Calculated properties

When GeSi3 (space group R3m) is calculated with DFT-PBE, the lowest zone-center optical phonon frequency (negative if imaginary) is 96.69 cm-1.
Measurements on In0.4Ga0.6As (alloy, F-43m) find a highest zone-centre phonon of 260 cm⁻¹ (far-infrared reflectivity). We ran DFT-PBEsol on ordered In0.4Ga0.6As (space group R3m, no. 160) (remark: without LO-TO splitting) and found that its highest Γ-point phonon frequency is 261 cm-1.
When BeAu4O6 (space group R-3m) is calculated with SevenNet-l3i5 (machine-learned potential), the lowest zone-center optical phonon frequency (negative if imaginary) is -206.4 cm-1.
When Pb3C2Ge (space group P3m1, no. 156) (at p = 1 GPa) is calculated with DFT-r2SCAN, the density of electronic states g(E) within roughly 0.4 eV on either side of the Fermi level is 0.196 states/eV per atom.
We ran DFT-r2SCAN on bcc gold and found that its density of electronic states g(E) within roughly 0.2 eV on either side of the Fermi level is 0.273 states/eV per atom, its average v_F is 14.64 10⁵ m/s, its elastic stiffness coefficient c11 is 143.9 GPa, its elastic stiffness coefficient c12 is 153.6 GPa and its elastic stiffness coefficient c44 is 54.55 GPa.
When ordered In0.4Ga0.2Al0.4Sb (space group R3m, no. 160) (+1% [1-100] uniaxial strain) is calculated with PBE+D3, the total energy per atom referenced to zero strain is 0.639 meV per atom and the applied uniaxial stress (σ > 0 for tension) is 0.650 GPa.
When a sheet of ordered W0.5Mo0.5Se2 is calculated with DFT-HSE06, the IP is 5.64 eV.
When CsScSeTe (space group Fmmm) (on the lattice of CsAlSeTe) is calculated with mBJ, the calculated band gap is 2.22 eV.
We ran vdW-DF-C09 on Sr2Fe2OS2F2 (space group I4/mmm, no. 139) and found that its total magnetic moment per atom is 0.80 μ_B/atom.
We ran GW (G0W0 from PBE) on ordered Cs0.5Na0.5Cl (space group R-3m, no. 166) ((0001) plane strained biaxially by +3%) and found that its calculated band gap is 7.09 eV.
We ran DFT-PBE on InGaY2N4 (space group P-42m) and found that its mean atomic volume is 16.0 Å3/atom.
We ran r2SCAN+D3(BJ) on TiSiP2I2 (space group Pm, no. 6) (at p = 2 GPa) and found that its longest Ti–X distance (X = first-shell neighbor) is 2.898 Å and its ΔV/V_0 is -8.854 %.
When ordered Ge0.75Si0.25O2 (space group P2/m, no. 10) ((010) plane strained biaxially by +1.6%) is calculated with rigid-ion Morse (force field), the mean atomic volume is 9.3 Å3/atom.
We ran SCAN on InGaBAs3 (space group P3m1, no. 156) and found that its density of electronic states g(E) within roughly 0.2 eV on either side of the Fermi level is 0.035 states/eV per atom.
When Sm2CoNi2Ga9 (space group Cmcm, no. 63) is calculated with DFT-PBE, the unit-cell edge length a is 12.91 Å, the unit-cell parameter b is 7.492 Å and the c-axis length is 9.484 Å.
We ran MACE-MPA-0+D3(BJ) (machine-learned potential) on a sheet of BiSb3Se3Te3 (+3% in-plane uniaxial strain perpendicular to the shortest lattice vector, other dimensions fixed) and found that its total energy per atom referenced to zero strain is 4.122 meV per atom and its uniaxial stress (tension positive) is 1.407 N/m.
We ran DFT (LDA) on Cs2OsBr6 (space group Fm-3m, no. 225) and found that its maximum atom-resolved spin moment is 1.353 μ_B.
Experiment gives KTaO3 (Pm-3m) a band gap of 3.5 eV (n-type). When KTaO3 (KTO) (space group Pm-3m, no. 221) ((111) plane strained biaxially by +1.6%) is calculated with PBE0, the calculated band gap is 4.12 eV.
We ran DFT-PBEsol on ordered HgS0.5Se0.5 (space group Cm, no. 8) and found that its volumetric mass density is 7.806 g/cm³, its average nearest-neighbor distance ⟨d_NN⟩ is 2.580 Å, its unit-cell edge length a is 15.72 Å, its unit-cell parameter b is 4.254 Å, its c-axis length is 7.372 Å and its conventional unit-cell parameter β is 117.9 degrees.
When Si2GeN4 (space group P1) (-0.5% uniaxial strain along [010]) is calculated with DFT-PBEsol, the lowest zone-center optical phonon frequency (negative if imaginary) is 143.2 cm-1, the ⟨ε_∞⟩ is 4.597 and the n_∞ (orientational average) is 2.144.
When 1T-tin(IV) selenide (uniaxial [11-20] strain of +1.5%, laterally clamped) is calculated with MACE-MPA-0+D3(BJ) (machine-learned potential) (remark: without LO-TO splitting), the highest Γ-point phonon frequency is 210 cm-1.
When ScIn2YN4 (space group P3m1, no. 156) ((11-20) plane strained biaxially by -1.5%) is calculated with DFT-r2SCAN, the out-of-plane strain ε_⊥ for the (11-20) orientation is 1.685 %.
In the lab, unstrained SnS2 (CdI2 type, P-3m1) shows a smallest direct gap of 2.88 eV (single crystal, forbidden direct transitions, optical absorption). When 2H-SnS2 (space group P-3m1) (+0.75% shear strain between [11-20] and [0001]) is calculated with PBE+D3(BJ), the calculated E_g^dir is 1.699 eV.
Measurements on Sb2S3 (orthorhombic) find a band gap of 1.7 eV (0 K, approximate). When Sb2S3 (antimony sulfide) (space group P-3m1, no. 164) is calculated with PBE0, the calculated band gap is 1.35 eV.
When TiSiC2 (space group P3m1) is calculated with AM05, the electron effective mass is 0.46 m_0.
We ran DFT-PBEsol on ScNaInHg (space group P4/nmm, no. 129) and found that its density of electronic states g(E) within roughly 0.2 eV on either side of the Fermi level is 0.523 states/eV per atom.
When L12 AgAu3 (space group Pm-3m) is calculated with DFT-r2SCAN, the calculated band gap is 0.00 eV.
We ran DFT-PBE on cubic spinel zinc indate (remark: without LO-TO splitting) and found that its highest Γ-point phonon frequency is 553 cm-1.
When VWGe4 (space group Pmc21) is calculated with rSCAN, the calculated band gap is 0.00 eV.
We ran PET-OMat-S (machine-learned potential) on BaPbO3 (barium plumbate) (space group Imma, no. 74) (+2.4% (001) biaxial strain, out-of-plane dimension fixed) and found that its total energy per atom referenced to zero strain is 11.87 meV per atom and its ⟨σ_∥⟩ (tension positive) is 4.526 GPa.
When MoSe2 (P63/mmc) is measured, the electron mass is 0.8 m_e (monolayer). When 3R-molybdenum diselenide ((0001) plane strained biaxially by +1.5%) is calculated with LDA (VWN), the electron effective mass is 0.62 m_0.
We ran AM05 on ZrS2 (zirconium(IV) sulfide) (space group I41/amd, no. 141) and found that its calculated E_g^dir is 0.564 eV.